DFT results

1. Ba2NiSbO6 (#225): DFT-PBEsol (remark: doubtful: the average over energy may be far from the value at the Fermi level itself, and can even change the other way) average DOS within approximately ±0.4 eV of the Fermi level 0.393 states/eV per atom
2. SrCaBiBr (#160): DFT-r2SCAN crystallographic density D_x 4.856 g cm⁻³, mean distance to the closest neighbouring atom 3.227 Å, unit cell dimension a 4.752 Å, c-axis lattice parameter 21.85 Å, ⟨d⟩ from the Bi site to its 6 NNs 3.206 Å
3. ilmenite-type LiNbO3 (R-3), +2% biaxial strain in the (11-20) plane: CHGNet 0.3.0 (machine-learned potential) strain energy E_s 2.552 meV/atom, mean in-plane stress (negative in compression) 1.741 GPa
4. Cs2Li4Br5Cl (I-42m): HISS+SOC volume 28.9 Å3/atom
5. Ca2GeO4 (calcium orthogermanate) (#40): DFT-r2SCAN (remark: doubtful: the result may have an error that comes from the set-up or the analysis) first-shell ⟨d⟩ at the Ca site 2.428 Å
6. Rb3YCl6 (R-3): HISS calculated min. direct gap 7.270 eV, Hill-averaged shear modulus G_H 5.62 GPa, modulus of elasticity (Hill average) 14.90 GPa, elastic modulus C11 26.02 GPa, elastic modulus C12 13.59 GPa, elastic modulus C13 9.04 GPa
7. Ti2Pb (#63): DFT-r2SCAN average DOS within approximately ±0.4 eV of the Fermi level 0.909 states/eV per atom
8. Pt2CuAu (#139), cell parameters taken from Pt2CuZn: DFT-r2SCAN ρ(300 K) 8.6 micro-ohm cm
9. TiPd2 (#139), -2% [001] uniaxial strain: DFT-r2SCAN frequency of the lowest Γ-point optical mode (negative values denote imaginary frequencies) 141.4 cm-1
10. Rb2ZnF4 (rubidium tetrafluorozincate) (#139), cell parameters taken from Rb2CdF4: HSE12 calculated band gap E_g 6.93 eV
11. BaCaS2 (R-3m), +0.8% biaxial strain in the (0001) plane: WC frequency of the lowest Γ-point optical mode (negative values denote imaginary frequencies) 109.8 cm-1
12. NbMoRuPt (#47): DFT-PBEsol average DOS within approximately ±0.2 eV of the Fermi level 0.741 states/eV per atom, mean Fermi speed 5.762 10⁵ m/s, Hill-averaged shear modulus G_H 137.8 GPa, modulus of elasticity (Hill average) 355.4 GPa, direction-averaged Drude plasma frequency 7.241 eV, bulk resistivity × MFP, directional mean 6.356 10⁻¹⁶ Ω m²
13. MgLu2N (#194), cell parameters taken from MgSc2N: HSEsol calculated band gap E_g 0.00 eV
14. Sr2PdPtO6 (P312): DFT-r2SCAN total (electronic + ionic) dielectric constant 10.0
15. K2ZrBr5I (I4mm): PET-MAD-S 1.6 (machine-learned potential) (remark: without LO-TO splitting) highest-frequency Γ mode without LO–TO splitting 230 cm-1
16. Be3Hg2Se3Te2 (Cm): DFT-HSE06 volume 23.4 Å3/atom
17. matlockite-type PbFBr: DFT-HSE06 calculated min. direct gap 3.601 eV
18. ReAlPb (P4/nmm): WC average DOS within approximately ±0.2 eV of the Fermi level 0.646 states/eV per atom
19. V5Pd (Cmmm): vdW-DF average DOS within approximately ±0.2 eV of the Fermi level 1.025 states/eV per atom
20. CrGa (P213): DFT-r2SCAN (remark: not the ground state; doubtful) volume 13.2 Å3/atom; vs observed: CrGa (R-3m): volume = 13.78 Å³/atom (diffraction)
21. VWN2 (#25): DFT-r2SCAN (remark: without LO-TO splitting) highest-frequency Γ mode without LO–TO splitting 648 cm-1
22. Al2SiS (#122): DFT-HSE06 calculated band gap E_g 1.77 eV
23. Ba2MgS2Br2 (#139): DFT-r2SCAN mean high-frequency relative permittivity 3.957, directionally averaged long-wavelength refractive index 1.989, birefringence Δn (n_e − n_o) -0.024
24. ordered Al0.5In0.5P0.5Sb0.5 (#8): OFR2 volume 26.7 Å3/atom
25. Li2HgI4 (#121), at p = 0.5 GPa: DFT-r2SCAN (remark: without LO-TO splitting) highest-frequency Γ mode without LO–TO splitting 303 cm-1
26. monoclinic Ba2BiTaO6, +1% biaxial strain parallel to (100): DD-RSH-CAM calculated min. direct gap 4.283 eV; vs observed: Ba2BiTaO6 (R-3): band gap = 3.2 eV (film, 40 nm, optical absorption)
27. SrLaGa4 (#119): DFT-PBEsol ρ_0λ within the basal plane 14.88 10⁻¹⁶ Ω m², out-of-plane (c-axis) ρλ product 23.30 10⁻¹⁶ Ω m², polycrystalline Poisson's ratio ν (Hill average) 0.261
28. CsPS2 (#166): DFT-PBEsol (remark: without LO-TO splitting) highest-frequency Γ mode without LO–TO splitting 345 cm-1
29. ordered AlP0.6As0.4 (#44), at p = 1 GPa: DFT-PBEsol (remark: without LO-TO splitting) highest-frequency Γ mode without LO–TO splitting 443 cm-1
30. Be2ZnHgS4 (P-42m): N12-SX calculated min. direct gap 3.027 eV
31. GaAl2BAs4 (#25): PET-OMat-S (machine-learned potential) formation energy -0.22 eV atom⁻¹
32. In6GaAs3Sb4 (Cm), at 4 GPa: DFT-r2SCAN (remark: without LO-TO splitting) highest-frequency Γ mode without LO–TO splitting 255 cm-1